Computed values

trigonal Zn4TeSSe2 (space group #156), -2% biaxial strain in the (0001) plane by PET-OMAD-S (machine-learned potential) => V/N 22.3 A^3/atom
MoP (space group P-6m2), -3% biaxial strain in the (10-10) plane by PBE => V/N 14.0 A^3/atom; vs lab value: unstrained MoP (P-6m2): volume 14.35 Å³/atom (diffraction)
Na2H2OS (space group Pm), +0.8% uniaxial strain along [001] by PET-OMAD-S (machine-learned potential) => V/N 14.1 A^3/atom
tetragonal Ba2TiSnO6 (space group #123), +0.75% biaxial strain in the (001) plane by LDA => V/N 13.2 A^3/atom
rhombohedral Co4GeSi3 (space group #146), +2% uniaxial strain along [1-100] by GFN1-xTB (tight binding) => V/N 11.7 A^3/atom
hexagonal HfC (space group #186) by PBEsol => V/N 14.2 A^3/atom
AgCu2Al3 (space group P2/m) by PET-OMat-S (machine-learned potential) => V/N 14.6 A^3/atom
rhombohedral Ni3Cu3Sn2 (space group #166), at 8 GPa by PBE => V/N 13.0 A^3/atom